orthorhombic AlB<sub>5</sub>P<sub>6</sub> (space group Amm2, No. 38) by PET-OMat-S+D3(BJ) (machine-learned potential) → volume per atom 16.8 A^3/atom
rhombohedral MgZn<sub>5</sub>Te<sub>6</sub> (space group R3, No. 146) by PBEsol → volume per atom 28.7 A^3/atom
orthorhombic RuRh<sub>2</sub>Ni<sub>3</sub>Al<sub>6</sub> (space group Pmm2, No. 25) by AM05 → volume per atom 12.5 A^3/atom
trigonal ordered MoS<sub>0.5</sub>Se<sub>1.5</sub> (space group P3m1, No. 156) by PBE+D3(BJ) → volume per atom 19.1 A^3/atom
orthorhombic Ga<sub>3</sub>PAs<sub>2</sub> (space group Imm2, No. 44) by PBE → volume per atom 23.0 A^3/atom
hexagonal scandium nitride (ScN) (space group P6<sub>3</sub>/mmc, No. 194), starting from the NiAs-type structure by PBEsol → volume per atom 11.6 A^3/atom [lab value: ScN (Fm-3m): volume = 11.39 Å³/atom (diffraction)]
tetragonal ordered Hf<sub>0.5</sub>Zr<sub>0.5</sub>C (space group P4/mmm, No. 123) by PBEsol → volume per atom 12.5 A^3/atom
rhombohedral MoSeTe (space group R3m, No. 160) by optB86b-vdW → volume per atom 22.7 A^3/atom
TiCuAl2 (space group P4/mmm) by EAM (force field) (remark: doubtful: it relaxed to a cell whose proportions differ from the given one's by over 8%) → volume per atom 15.8 A^3/atom
cubic LuPtBi (space group P-43m, No. 215) by PET-OMAD-S (machine-learned potential) → volume per atom 24.9 A^3/atom
tetragonal Mn<sub>4</sub>Co<sub>4</sub>CN (space group P4/mmm, No. 123) by PBEsol → volume per atom 10.3 A^3/atom
rhombohedral ordered GeS<sub>0.5</sub>Se<sub>0.5</sub> (space group R-3m, No. 166) by r2SCAN → volume per atom 20.9 A^3/atom
wurtzite MgTe (space group P63mc), started as Cmc21 by PBE → volume per atom 34.5 A^3/atom [lab value: volume = 32.42 Å³/atom (diffraction)]
orthorhombic Ba<sub>2</sub>Mn<sub>2</sub>Sb<sub>3</sub>Bi (space group Immm, No. 71) by PET-OMat-S (machine-learned potential) → volume per atom 31.4 A^3/atom
chalcopyrite zinc tin antimonide, biaxial ε<sub>∥</sub> = -1.2%, (001) plane by SevenNet-0 (machine-learned potential) → volume per atom 32.4 A^3/atom
Cd4HgS5 (space group P3m1) by Stillinger-Weber (force field) → volume per atom 24.9 A^3/atom
orthorhombic ZrSnSi<sub>2</sub>O<sub>8</sub> (space group Immm, No. 71), biaxial ε<sub>∥</sub> = -4.5%, (001) plane by CHGNet 0.3.0 (machine-learned potential) → volume per atom 9.6 A^3/atom
GeSiO4 (space group I-4), +1.5% biaxial strain in the (001) plane by PBE → volume per atom 16.3 A^3/atom
monoclinic CoPdTe<sub>4</sub> (space group P2/m, No. 10), biaxial ε<sub>∥</sub> = -2.4%, (001) plane by PET-OMat-S (machine-learned potential) → volume per atom 23.6 A^3/atom
tetragonal PbAl<sub>2</sub>HfO<sub>6</sub> (space group P4/mmm, No. 123), under 2 GPa pressure by r2SCAN → volume per atom 10.0 A^3/atom
BAs (space group P63/mmc), -0.5% biaxial strain in the (0001) plane by GFN1-xTB (tight binding) → volume per atom 16.9 A^3/atom [lab value: unstrained BAs (F-43m): volume = 13.63 Å³/atom (diffraction)]
monoclinic Ga<sub>5</sub>AlP<sub>6</sub> (space group Cm, No. 8), [010] axis strained uniaxially by -2% by GFN1-xTB (tight binding) → volume per atom 22.1 A^3/atom
hexagonal AuCu<sub>2</sub>Sn (space group P-6m2, No. 187) by PBEsol → volume per atom 17.3 A^3/atom
hexagonal PdIn (space group P-6m2, No. 187) by PBEsol → volume per atom 17.8 A^3/atom